DFT results

Task: estimate the r2SCAN result for half-Heusler LiMgBi (space group F-43m).
Answer: calculated bandgap energy 0.67 eV
Experimentally, it has a band gap of 0.4 eV (antifluorite type).

Task: estimate the HSE06+D3 result for NaCrBr3 (space group Pnma).
Answer: calculated bandgap energy 2.08 eV

Task: estimate the HSE06 result for Pd3Br2Cl4 (space group C2/m).
Answer: calculated bandgap energy 2.08 eV

Q: What does r2SCAN+U give for ZnCoO2 (space group Pmc2_1)?
A: The calculated bandgap energy is 1.14 eV.

Task: estimate the r2SCAN result for Gd4CN2Se (space group R-3m).
Answer: calculated bandgap energy 0.00 eV

Task: estimate the HSE06 result for Rb2TeSe2 (space group Cmc2_1).
Answer: calculated bandgap energy 1.47 eV

Task: estimate the DD-r2SCANH with spin-orbit coupling result for paratellurite (TeO2).
Answer: calculated bandgap energy 4.70 eV
Experimentally, TeO2 (P41212) has an optical gap of 3.75 eV (α).

Task: estimate the r2SCAN+U result for CsVF3 (space group P6_3/mmc).
Answer: calculated bandgap energy 3.09 eV

Task: estimate the r2SCAN+rVV10 result for Bi2Th5S13 (space group R-3m).
Answer: calculated bandgap energy 0.98 eV

Task: estimate the r2SCAN+rVV10 result for LiSr2Mg2N3 (space group P63/mmc).
Answer: calculated bandgap energy 1.96 eV

Q: What does HSE06 give for Na3TaTe4 (space group P-43m)?
A: The calculated bandgap energy is 2.67 eV.

Task: estimate the HSE06 result for BaBiO2I (space group P4/mmm).
Answer: calculated bandgap energy 1.98 eV

Q: What does evGW0 give for α-MgSO4?
A: The calculated bandgap energy is 10.12 eV.

Task: estimate the r2SCAN result for Rb2O (space group P4/nmm).
Answer: calculated bandgap energy 2.07 eV

Task: estimate the HSE06 result for Rb3K2Au4Cl (space group R-3m).
Answer: calculated bandgap energy 1.25 eV

Q: What does r2SCAN give for FeNi3 (space group I4/mmm)?
A: The calculated bandgap energy is 0.00 eV.

Q: What does GW (G₀W₀@r2SCAN) give for beta-Ca2SiO4 (space group P2_1/c)?
A: The calculated bandgap energy is 7.84 eV.

Q: What does HSE06 give for Cs2ThF6 (space group I4/mmm)?
A: The calculated bandgap energy is 7.50 eV.

Q: What does HSE06 give for Si2BrF7 (space group Cm)?
A: The calculated bandgap energy is 6.73 eV.

Q: What does r2SCAN give for Gd2Co7 (space group R-3m)?
A: The calculated bandgap energy is 0.00 eV.

Q: What does r2SCAN+rVV10 give for LuWN3 (space group Pmn21) (no spin)?
A: The calculated bandgap energy is 1.74 eV.

Q: What does HSE06 give for Li2HgSc2Te5 (space group R3m)?
A: The calculated bandgap energy is 0.90 eV.

Task: estimate the HSE06 result for perovskite SrTaO2N (space group I4/mcm).
Answer: calculated bandgap energy 2.03 eV
Experiment gives it a band gap of 2.1 eV (tetragonal perovskite, powder, diffuse reflectance).

Q: What does DD-r2SCANH with spin-orbit coupling give for BaSi2S5 (space group Fd-3m)?
A: The calculated bandgap energy is 4.57 eV.

Q: What does r2SCAN give for GdNbPt6 (space group Fm-3m)?
A: The calculated bandgap energy is 0.00 eV.

Task: estimate the r2SCAN+rVV10 result for KLiCdS2 (space group R3m).
Answer: calculated bandgap energy 1.86 eV

Task: estimate the r2SCAN result for Sr3Ga2Sn2 (space group Immm).
Answer: calculated bandgap energy 0.00 eV

Task: estimate the r2SCAN+D4 result for (C3NSCl3)2(Cl2) (space group P-1).
Answer: calculated bandgap energy 3.49 eV

Q: What does r2SCAN0 give for ZnAlF5 (space group Immm)?
A: The calculated bandgap energy is 9.33 eV.

Q: What does HSE06 with spin-orbit coupling give for KAgBi2O4 (space group C2/m)?
A: The calculated bandgap energy is 2.94 eV.

Q: What does r2SCAN give for AuCu3-type YIn3 (spin-paired calculation)?
A: The calculated bandgap energy is 0.00 eV.
When YIn3 (L1_2, Pm-3m) is measured, the band gap is 0 eV (a metal, no gap).

Task: estimate the r2SCAN result for half-Heusler ZrPdSn.
Answer: calculated bandgap energy 0.56 eV